1. VNbC2 [P-6m2, No. 187], at 5 GPa: r2SCAN meta-GGA cell volume per atom 9.9 Å3/atom
2. Ta8Ru3Cu5 [P4mm, No. 99]: r2SCAN meta-GGA calculated energy band gap 0.00 eV
3. V2CrMn [Fm-3m, No. 225]: RPA@PBEsol (remark: doubtful: it includes the strain energy of another functional's geometry) ΔH_f -0.20 eV/atom
4. H3PO4 [Cm, No. 8], at 2 GPa: r2SCAN+D4 (remark: doubtful) harmonic average of the effective mass of holes over crystal directions 2.691 m_e
5. Li2PdAl [F-43m, No. 216]: DFT-LDA elastic constant C44 57.95 GPa, VRH Poisson's ratio 0.308, longitudinal sound speed in the polycrystalline material 5.215 km s⁻¹, shear sound speed (polycrystalline) 2.746 km s⁻¹, Debye temperature Θ_D from the average sound velocity 385.2 K
6. FeI3 [R-3, No. 148]: HSE06 hybrid DFT calculated energy band gap 1.48 eV
7. alpha-NbPt3, +0.5% biaxial strain in the (100) plane: r2SCAN meta-GGA longest center-to-vertex distance in the Pt coordination polyhedron 2.861 angstrom, relative change in the (100) interplanar spacing -0.429 %
8. Sr3Bi2Se6 [R-3m, No. 166], +1.2% uniaxial strain along [1-100]: rev-vdW-DF2 harmonic average of the effective mass of holes over crystal directions 0.565 m_e, strain-induced change in total energy 0.731 meV per atom, σ_uniaxial (tensile > 0) 0.684 GPa
9. Ni3Sn [P63/mmc, No. 194], +3% uniaxial strain along [11-20]: DFT (PBEsol) cell volume per atom 12.6 Å3/atom [experiment: unstrained Ni3Sn (P63/mmc): volume = 12.89 Å³/atom (diffraction)]
10. BiSCl [P3m1, No. 156]: HSEsol calculated energy band gap 2.23 eV [experiment: BiSCl (Pnma): band gap = 1.89 eV (experimental value quoted from Springer Materials)]
11. Ca2MgAg4Al3 [P-4m2]: HSE06 hybrid DFT (remark: doubtful: it includes the strain energy of another functional's geometry) ΔH_f -0.21 eV/atom
12. CdCN2 [P63/mmc, No. 194]: DFT-LDA (remark: doubtful: it includes the strain energy of another functional's geometry) ΔH_f -0.15 eV/atom
13. HfSn2Se6 [R-3, No. 148], -1% biaxial strain in the (0001) plane: mBEEF calculated lowest direct band-gap energy E_dir 0.973 eV
14. Al2PAs [Pmn21], +1.2% uniaxial strain along [010]: PBEsol+D3(BJ) electron band mass 0.31 m_e
15. AgAlZrSe4 [I-4, No. 82]: PET-OMAD-S (machine-learned potential) elastic constant C44 12.67 GPa, VRH Poisson's ratio 0.335, longitudinal sound speed in the polycrystalline material 2.759 km s⁻¹, shear sound speed (polycrystalline) 1.375 km s⁻¹, Debye temperature Θ_D from the average sound velocity 153.5 K
16. BaCaMnCoO5 [I4/mmm, No. 139], +2% uniaxial strain along [001]: DFT (PBEsol) magnetic moment 0.51 Bohr magnetons per atom
17. Ti6In2N [P4/mmm, No. 123]: DFT (PBEsol) near-Fermi-level density of states (DOS, window half-width ≈ 0.2 eV) 1.211 states/eV per atom
18. RuCoNiSi6 [Imm2, No. 44]: DFT (PBEsol) ΔH_f -0.48 eV/atom
19. Li2YScS4 [P2/m, No. 10]: DFT-LDA harmonic average of the effective mass of holes over crystal directions 0.686 m_e
20. MgScIr4 [F-43m, No. 216]: SCAN+rVV10 ΔH_f -0.65 eV/atom
21. Ba3Si4 [Immm, No. 71]: DFT (PBEsol) ΔH_f -0.48 eV/atom [experiment: Ba3Si4 (P42/mnm): formation enthalpy = -354.9 kJ/mol (powder, Knudsen effusion vapour pressures)]
22. NbW2S5Te [Cm], -1.5% biaxial strain in the (010) plane, other dimensions held: rev-vdW-DF2 near-Fermi-level density of states (DOS, window half-width ≈ 0.2 eV) 0.404 states/eV per atom, strain-induced change in total energy 4.203 meV per atom, mean in-plane stress σ_∥ (positive = tensile) -2.150 GPa
23. ZnSe [P63/mmc, No. 194]: MACE-MPA-0 (machine-learned potential) (remark: doubtful: it includes the strain energy of another functional's geometry) ΔH_f -0.40 eV/atom [experiment: ZnSe (zincblende, F-43m): formation enthalpy = -163.2 kJ/mol, or -0.8457 eV/atom (300 K)]
24. tetragonal Y2Ge2O7: HSE06 hybrid DFT calculated energy band gap 5.84 eV
25. C6H16O4P2 [P-1, No. 2], at 8 GPa: r2SCAN+D3(BJ) (remark: doubtful: the cell isn't fully relaxed) electron band mass 0.99 m_e
26. ZrFeNi6 [P4/mmm, No. 123]: r2SCAN meta-GGA shear sound speed (polycrystalline) 3.170 km s⁻¹, Debye temperature Θ_D from the average sound velocity 462.6 K
27. C26H16O2 [P21/c, No. 14], +2% biaxial strain in the (010) plane: r2SCAN+D3(BJ) harmonic average of the effective mass of holes over crystal directions 2.083 m_e
28. AuAlS2 [R3m]: DFT-LDA lowest zone-center optical phonon frequency (negative if imaginary) -75.95 cm-1, threshold energy for strong absorption (10 per micrometer) 1.987 eV, reflectance at 589 nm 39.11 %, RI at 589 nm 4.232, extinction coefficient k at 589 nm 0.654, RI at 193 nm 2.479
29. Ru5InAl4 [P4/mmm, No. 123]: r2SCAN meta-GGA near-Fermi-level density of states (DOS, window half-width ≈ 0.2 eV) 0.823 states/eV per atom, G_VRH 105.9 GPa, isotropic Young's modulus in the Voigt–Reuss–Hill (VRH) scheme 272.3 GPa, elastic constant C11 321.5 GPa, elastic constant C12 151.4 GPa, elastic constant C13 160.4 GPa
30. PbNiC2O6 [R-3m]: HSE06 hybrid DFT (remark: doubtful: it includes the strain energy of another functional's geometry) ΔH_f -1.42 eV/atom
31. BeMn3Te4 [P-4m2]: EV93 (remark: not the ground state) magnetic moment 1.87 Bohr magnetons per atom
32. Zn3PbHg2S6 [P1], on the lattice of Zn3CdHg2S6: r2SCAN meta-GGA G_VRH 11.30 GPa, isotropic Young's modulus in the Voigt–Reuss–Hill (VRH) scheme 32.29 GPa, VRH Poisson's ratio 0.429, longitudinal sound speed in the polycrystalline material 3.843 km s⁻¹, shear sound speed (polycrystalline) 1.356 km s⁻¹